Calculated properties

Compound  Symmetry  Case  Method  Remark  Result  measured
VMo₃  Immm  -  r²SCAN  -  mean density of states in a window of roughly ±0.2 eV centred on EF 0.479 states/eV per atom; mean Fermi speed 7.095 10⁵ m/s  -
Ca3NiAl3Si2  P-62m  (10-10) surface, 11.8 Å film  BLYP  -  mean density of states in a window of roughly ±0.2 eV centred on EF 0.616 states/eV per atom  -
V₃C  Pmmn  -  TM  -  mean density of states in a window of roughly ±0.2 eV centred on EF 0.588 states/eV per atom  -
Ni₂SeTe₂  P1̄  (001) surface plane, 9.9 Å slab  HSEsol  -  mean density of states in a window of roughly ±0.2 eV centred on EF 0.372 states/eV per atom  -
ScPd₇Ge₂  -  film with its surfaces parallel to the (100) planes, ~8 Å thick, indexed on the ordered crystal's axes  HSE  -  mean density of states in a window of roughly ±0.2 eV centred on EF 0.282 states/eV per atom  -
Ru₃Ir₂Ni  P3m1  -  SOGGA  -  mean density of states in a window of roughly ±0.2 eV centred on EF 1.077 states/eV per atom  -
SrCaAu₂Zn₂  P3̄m1  (112̄0) surface plane, 6.8 Å slab  GGA-PBEsol  doubtful  mean density of states in a window of roughly ±0.2 eV centred on EF 0.661 states/eV per atom  -
Y₆C₂NTe₃  C2/m  (010) surface plane, 11.3 Å slab  SOGGA  -  mean density of states in a window of roughly ±0.2 eV centred on EF 0.387 states/eV per atom  -
La5Ga4Al  P4/mmm  -  GGA-PBEsol  -  mean density of states in a window of roughly ±0.2 eV centred on EF 0.602 states/eV per atom; Voigt–Reuss–Hill shear modulus 30.50 GPa; Hill-averaged Young's modulus 77.80 GPa; c11 80.76 GPa; c12 46.39 GPa; c13 46.65 GPa  -
MgScNi  Cmcm  -  r²SCAN  -  mean density of states in a window of roughly ±0.2 eV centred on EF 0.610 states/eV per atom  -
BaCoSi₂  Pmmn  (100) surface plane, 9.7 Å slab  vdW-DF3-opt1  -  mean density of states in a window of roughly ±0.2 eV centred on EF 0.819 states/eV per atom  -
Ca₅RhPd₄  P4/mmm  (110) surface plane, 9.9 Å slab  MVS  -  mean density of states in a window of roughly ±0.2 eV centred on EF 0.385 states/eV per atom  -
Pd₅Cu₄  I4/mmm  (110) surface plane, 5.7 Å slab  HSE  -  mean density of states in a window of roughly ±0.2 eV centred on EF 0.404 states/eV per atom  -
K₂NiCl₄  I4/mmm  (001) surface plane, 15.0 Å slab  GGA-PBEsol  -  mean density of states in a window of roughly ±0.2 eV centred on EF 0.250 states/eV per atom; spin polarization P close to the Fermi level 13.32 %; maximum spin magnetic moment on a single atom 0.223 μB  -
Ru₅AuGa₆  Immm  (001) surface plane, 12.7 Å slab  GGA-PBEsol  -  mean density of states in a window of roughly ±0.2 eV centred on EF 0.763 states/eV per atom  -
Ti₄In  Immm  (010) surface plane, 5.8 Å slab  r²SCAN  -  mean density of states in a window of roughly ±0.2 eV centred on EF 1.627 states/eV per atom  -
Pt₂NiZn  I4/mmm  (100) surface plane, 3.9 Å slab  HSE  -  mean density of states in a window of roughly ±0.2 eV centred on EF 0.299 states/eV per atom; spin polarization P close to the Fermi level -5.00 %; maximum spin magnetic moment on a single atom 1.350 μB  -
V₄AlSe₈  F4̄3m  (001) surface plane, 10.1 Å slab  GGA-PBEsol  -  mean density of states in a window of roughly ±0.2 eV centred on EF 0.399 states/eV per atom; spin polarization P close to the Fermi level 18.01 %; maximum spin magnetic moment on a single atom 1.302 μB  -
HfTi₄N₅  Immm  -  GGA-PBEsol  -  mean density of states in a window of roughly ±0.2 eV centred on EF 0.396 states/eV per atom; Voigt–Reuss–Hill shear modulus 189.2 GPa; Hill-averaged Young's modulus 466.6 GPa; Hill-averaged Poisson ratio 0.233; longitudinal wave velocity of the polycrystalline aggregate 8.527 km s⁻¹; polycrystalline transverse sound velocity 5.030 km s⁻¹  Ti0.8Hf0.2N (alloy, Fm-3m): Young's modulus = 447 GPa (film, Berkovich nanoindentation)
La4Y4Sc  I4/mmm  (001) surface, 5.1 Å film  GGA-PBEsol  doubtful  mean density of states in a window of roughly ±0.2 eV centred on EF 2.174 states/eV per atom  -
CaIrB  C2/m  (100) surface plane, 10.5 Å slab  HSE  -  mean density of states in a window of roughly ±0.2 eV centred on EF 0.241 states/eV per atom  -
ScZrTi2P2  I4mm  -  HSE  -  mean density of states in a window of roughly ±0.2 eV centred on EF 0.497 states/eV per atom  -
CaNiSi₂  Cmcm  (001) surface plane, 3.9 Å slab  DFT-LDA  -  mean density of states in a window of roughly ±0.2 eV centred on EF 0.667 states/eV per atom  -
VGa₃  I4/mmm  (100) surface plane, 9.2 Å slab  DFT-LDA  -  mean density of states in a window of roughly ±0.2 eV centred on EF 0.656 states/eV per atom  -